## In₅GaN₆ in P3m1
DFT (PBE) results
calculated E_gap: 0.00 eV

## LaY₂LuO₆ in P3m1
SevenNet-0+D3(BJ) (machine-learned potential) results
V/N: 13.9 Å³ per atom

## Te₂Nb₂O₉ in Fdd2
DFT (PBEsol) results
average electron effective mass: 1.14 m₀

## MnFe₃ in Pm3̄m, +0.5% (001) biaxial strain
DFT (PBEsol) results
remark: doubtful
softest optical mode frequency at q = 0 (negative if unstable): 151.6 cm^-1

## BaSr₂Ti₃O₉ in P3̄m1
r2SCAN meta-GGA results
remark: without LO-TO splitting
highest optical phonon frequency at Γ: 801 cm^-1

## ScAlO₃ (scandium aluminate) in Cm, -1.6% [100] uniaxial strain
r2SCAN meta-GGA results
largest Al–ligand distance in the first coordination shell: 2.032 Å
strain averaged over the two transverse directions: 0.450 %

## wurtzite zinc oxide, +1.6% [11̄00] uniaxial strain, lateral dimensions fixed
r2SCAN+D3(BJ)-ATM results
softest optical mode frequency at q = 0 (negative if unstable): 93.32 cm^-1

## Ga₄As₃Bi in Pmm2
GFN1-xTB (tight binding) results
V/N: 27.2 Å³ per atom

## Ga2AlSb3 in P3m1
PBEsol+D3(BJ) results
hole effective mass (harmonic mean over directions): 0.083 m₀

## Pt₃Sb in I4/mmm, +1.5% [100]/[001] shear strain
DFT (PBE) results
remark: doubtful: the cell may not be fully relaxed
⟨dNN⟩: 2.786 Å
minimum distance from Pt to its nearest neighbors: 2.777 Å
largest Pt–ligand distance in the first coordination shell: 3.136 Å

## ordered Hf₀.₂₅Zr₀.₇₅O₂ in Pmm2, +1.5% (010) biaxial strain
PBE0@PBE results
calculated smallest direct gap: 6.912 eV

## SbNbSe₄ in Cmmm
DFT-LDA results
calculated E_gap: 0.00 eV

## ZrN (zirconium nitride) in Fm3̄m, in the TiN lattice
CHGNet 0.3.0 (machine-learned potential) results
bulk modulus: 850 GPa
experiment: unstrained ZrN (cubic rocksalt, Fm-3m): bulk modulus 249 GPa

## B2 ScAl in Pm-3m
PET-OMAD-S (machine-learned potential) results
remark: without LO-TO splitting
highest optical phonon frequency at Γ: 292 cm^-1

## ordered Sn₀.₅Si₀.₅O₂ in Cmmm
DFT (PBE) results
softest optical mode frequency at q = 0 (negative if unstable): 142.1 cm^-1
average high-frequency dielectric constant: 4.198

## rutile VO2 in P42/mnm, at 10 GPa
r2SCAN meta-GGA results
a: 4.515 Å
unit cell dimension c: 2.741 Å
density ρ: 4.928 g cm⁻³
⟨dNN⟩: 1.888 Å
minimum distance from V to its nearest neighbors: 1.888 Å
largest V–ligand distance in the first coordination shell: 1.895 Å
experiment: VO2 (C4 (rutile type), P42/mnm) at ambient pressure: density 4.65 g/cm³; VO2 (rutile, P42/mnm) at ambient pressure: a = 4.556, c = 2.86 Å (high-temperature form)

## InP (indium phosphide) in P6₃mc, in the InAs lattice
MACE-MPA-0 (machine-learned potential) results
remark: without LO-TO splitting
highest optical phonon frequency at Γ: 283 cm^-1
experiment: unstrained InP (zincblende, F-43m): highest zone-centre phonon 308.2 cm⁻¹ (4.2 K, quoted from earlier work)

## GeSiO4 in P63, +3% uniaxial strain along [0001]
DFT (PBEsol) results
strain averaged over the two transverse directions: -1.151 %

## HoB2 in P6/mmm
DFT (PBEsol) results
remark: doubtful
density of electronic states g(E) within roughly 0.2 eV on either side of the Fermi level: 1.232 states/eV per atom
degree of spin polarisation around EF: -69.62 %

## Hg₂Mg₂S₃Se in P3m1
DFT (PBEsol) results
softest optical mode frequency at q = 0 (negative if unstable): 23.27 cm^-1

## ZrCoSi4 in Amm2, on the lattice of ZrPtSi4
DFT (PBEsol) results
density of electronic states g(E) within roughly 0.2 eV on either side of the Fermi level: 0.616 states/eV per atom

## CdP4 in P21/c, +2.25% uniaxial strain along [001]
DFT (PBEsol) results
V/N: 20.3 Å³ per atom
experiment: unstrained CdP4 (P21/c): volume 20.67 Å³/atom (diffraction)

## NiSn3P4 in I-42m
DFT-LDA results
V/N: 22.4 Å³ per atom

## HfSi₃C₄ in P3m1
TPSS results
remark: doubtful: it includes the strain energy of another functional's geometry
E_form: -0.20 eV/atom